Computed values

| formula | symmetry | system | method | formation energy per atom [eV/atom] | expt. |
|---|---|---|---|---|---|
| strontium phosphide (SrP₂) | P2₁/c | - | DFT-HSE06 | -0.89 | - |
| CN₂Zr₈ | C2/m | - | DFT-r2SCAN | -0.88 | - |
| ordered In₀.₇₅Al₀.₂₅P | P-43m | - | DFT-r2SCAN | -0.46 | - |
| MnAl3 | Pnma | no spin | DFT-r2SCAN | -0.07 | MnAl3 (phase not stated): formation enthalpy = -15.3 kcal/mol (298 K) |
| Cu₂GeHgS₃Se | Pmn2₁ | - | DFT-r2SCAN | -0.35 | - |
| Ho₃Se₂Te₂ | C2/m | - | r2SCAN+rVV10 | -1.91 | - |
| double perovskite Ba₂O₆WZn | - | - | r2SCAN+U | -2.70 | - |
| lithium magnesium aluminum fluoride (LiMgAlF₆) | P321 | - | DFT-r2SCAN | -3.73 | - |
| CaFe2O4-type BaHo₂O₄ | - | - | DFT-r2SCAN | -3.63 | - |
| K₆O₇Si₂ | P2₁/c | - | DFT-r2SCAN | -2.37 | - |
| antiperovskite OPbSr₃ | Pm-3m | - | DFT-r2SCAN | -1.67 | - |
| barium iridium oxide (Ba₂Ir₃O₉) | I23 | - | DFT-r2SCAN | -1.59 | - |
| Nb-Rh compound NbRh₇ | Fm-3m | - | DFT-r2SCAN | -0.26 | - |
| strontium gallium phosphide (SrGaP) | Cmcm | - | DFT-HSE06 | -0.84 | - |
| Ag₄O₄Si | P4₂/n | - | DFT-r2SCAN | -1.12 | - |
| rubidium barium tantalum oxide (RbBa₂Ta₃O₁₀) | P4/mmm | - | r2SCAN+rVV10 | -3.21 | - |
| manganese germanide (Mn₅Ge) | P-1 | - | DFT-r2SCAN | -0.05 | - |
| Rb2NaCeF6 | Fm-3m | - | r2SCAN+U | -3.53 | - |
| iridium gallium boride (Ir₂GaB) | Cmcm | - | DFT-r2SCAN | -0.33 | - |
| ordered MgGeAs₁.₅P₀.₅ | C2 | - | DFT-r2SCAN | -0.37 | - |
| SnGe2Si | I-42d | - | DFT-PBEsol | 0.04 | - |
| perovskite CaRhO3 | Pnma | - | DFT-r2SCAN | -1.89 | - |
| H₃ISr₂ | P-3m1 | - | r2SCAN+rVV10 | -1.04 | - |
| strontium germanide (Sr₅Ge₃) | I4/mcm | - | DFT-r2SCAN | -0.66 | - |
| CaSb2O4 | C2/m | - | r2SCAN+rVV10 | -2.06 | - |
| sodium titanium oxide (Na₂Ti₃O₇) | P2₁/m | - | DFT-PBEsol | -2.83 | formation enthalpy = -3482 kJ/mol (298 K, Kubaschewski's thermochemical tables) |
| CaGe₂O₅ | Pbam | - | DFT-HSE06 | -2.14 | - |
| KO₆SbW | Ima2 | - | DFT-r2SCAN | -2.07 | - |
| V-W-Re compound V₂WRe | Fm-3m | - | DFT-r2SCAN | -0.29 | - |
| scandium hafnium titanium nitride (Sc₇Hf₁₆TiN₁₆) | Fmmm | - | DFT-r2SCAN | -1.58 | - |
| Y-Au-Al compound YAuAl | Pnma | - | DFT-r2SCAN | -0.88 | - |
| Cu6Al5 | Cmmm | - | DFT-r2SCAN | -0.15 | - |